In experiments on C6H6 (Pbca), the band gap is 8.0 eV (upper end of the quoted range of measured gaps).
Task: estimate the MN12-SX result for orthorhombic benzene (C₆H₆).
Answer: theoretical band gap 5.2 eV

Q: What does HSE06 give for Ag₄Pb [R3̄m]?
A: The E_f is 0.1 eV atom⁻¹.

Experimentally, CdGeP2 (I-42d) has a band gap of 1.8 eV.
Task: estimate the r2SCAN result for chalcopyrite CdGeP₂ [I4̄2d].
Answer: theoretical band gap 1.2 eV

When MgSiO3 (Pnma) is measured, a = 4.776, b = 4.928, c = 6.897 Å (orthorhombic distorted perovskite, single crystal, 300 K, single-crystal XRD in DAC, on the paper's own axes) and the density is 4.1 g/cm³ (bridgmanite, GdFeO3-type perovskite).
Task: estimate the r2SCAN result for bridgmanite (MgSiO₃) [Pnma].
Answer: lattice constant a 4.932 Å, unit-cell edge length b 6.897 Å, c 4.769 Å, volumetric mass density 4.111 g cm⁻³ and average nearest-neighbour interatomic distance 1.834 Å

Task: estimate the PBEsol result for Zr₃Bi₂Sb [Cmcm] (-4.5% strain applied along the [010] axis).
Answer: volume per atom 23 Å³ per atom

Q: What does r2SCAN+SOC give for NbWMn4 [P-3m1] (+1% biaxial strain in the (0001) plane)?
A: The E(ε) − E(0) is 3.522 meV/atom and the average in-plane normal stress (+ tensile, − compressive) is 4.622 GPa.

Task: estimate the HSE06 result for Cr₃W₃Ge₂ [R32].
Answer: theoretical band gap 0.0 eV

Q: What does HSE06 give for ZrSiSe4 [I41/amd]?
A: The volumetric mass density is 4.872 g cm⁻³, the average nearest-neighbour interatomic distance is 2.348 Å, the lattice constant a is 8.723 Å, the c is 7.799 Å and the average first-shell bond length around the Se site is 2.259 Å.

Task: estimate the GLLB-SC result for Al₅GaP₅As [Pmm2] (sheared by +4.5% between the [001] and [010] axes).
Answer: electron band mass 0.34 m_0

Task: estimate the HSE06 result for AgCd5 [I4/mcm].
Answer: volume per atom 23 Å³ per atom

Q: What does AM05 give for Sc₄Ag₂CuAl [R3̄m]?
A: The electronic density of states near the Fermi level (within about 0.2 eV) is 0.892 states/eV per atom.

Q: What does PBEsol give for Y₃Ir₂AgIn₃ [P6̄2m] (under 4 GPa)?
A: The electronic density of states near the Fermi level (within about 0.2 eV) is 0.629 states/eV per atom.

Q: What does PET-MAD-S 1.6 (machine-learned potential) give for Sn₄Si₉C [Cm] (+0.8% strain applied along the [001] axis)?
A: The volume per atom is 22 Å³ per atom.

Task: estimate the SOGGA result for Ta₄Pd₃Pt [Fmm2].
Answer: E_f -0.4 eV atom⁻¹

Experimentally, unstrained Ag2GeS3 (Cmc21) has a smallest direct gap of 2.13 eV (powder, UV-vis diffuse reflectance).
Q: What does MN15 give for Ag₂GeS₃ [Cc] (ε_biax = +3% in the (001) plane)?
A: The theoretical smallest direct gap is 3.113 eV.

Q: What does LDA give for NiAs-type TiS?
A: The softest optical mode frequency at q = 0 (negative if unstable) is 262.2 cm⁻¹.

Task: estimate the MS0 result for ZrTi₂Se₆ [C2/m] (ε_biax = +2% in the (001) plane).
Answer: electronic density of states near the Fermi level (within about 0.2 eV) 0.070 states/eV per atom

Task: estimate the HLE17 result for Ca₂RhO₄ [I4/mmm].
Answer: magnetic moment per atom 0.2 μ_B/atom

Task: estimate the PBEsol result for cristobalite-type GeO₂ [P4₁2₁2].
Answer: electron band mass 0.45 m_0

Q: What does BLYP give for NaZrPO₅ [C2/c] (remark: doubtful)?
A: The hole effective mass m_h* harmonically averaged over directions is 0.879 m_0.

Task: estimate the r2SCAN result for Sr2RhZn [Amm2].
Answer: E_f -0.3 eV atom⁻¹

Task: estimate the LDA result for FePd₆Sb [P4/mmm] (ε_biax = -1.5% in the (001) plane).
Answer: theoretical band gap 0.0 eV

Task: estimate the PET-MAD-S 1.6 (machine-learned potential) result for Be₂Zn₅S₄Se₃ [R3m].
Answer: G_Hill 37.48 GPa, aggregate Young's modulus Y (VRH) 95.95 GPa, c11 126.8 GPa, c12 47.48 GPa, c13 39.51 GPa and c33 147.9 GPa

Q: What does r2SCAN give for Ba₄Zn₆TlGaSn₈ [I4̄2m]?
A: The E_f is -0.4 eV atom⁻¹.

Q: What does PBEsol give for CoNi₂Cu₃Al₆ [Pm] (ε_biax = +4.5% in the (001) plane)?
A: The distance from nickel to the furthest atom in its first coordination sphere is 2.590 Å and the lattice strain perpendicular to the (001) planes is -3.838 %.

Task: estimate the EAM (force field) result for L12 Ni₃Au.
Answer: softest optical mode frequency at q = 0 (negative if unstable) 132.6 cm⁻¹

Task: estimate the EAM (force field) result for TaWCo6 [Pmm2] (-2% biaxial strain in the (001) plane).
Answer: volume per atom 12 Å³ per atom

Task: estimate the PBEsol result for CuCo₄Ni₃ [C2/m].
Answer: E_f 0.0 eV atom⁻¹

Task: estimate the PET-MAD-S 1.6 (machine-learned potential) result for Ba3Ga2Ge2 [Immm].
Answer: volume per atom 31 Å³ per atom

Task: estimate the PBEsol result for TaCo₅ [Cmmm] (AFM, alternating (100) planes).
Answer: volume per atom 11 Å³ per atom

Q: What does LDA give for GeSSe [P6₃mc]?
A: The volume per atom is 20 Å³ per atom.

Task: estimate the PBEsol result for AlAuB₄ [P6/mmm] (under 6 GPa).
Answer: volume per atom 9 Å³ per atom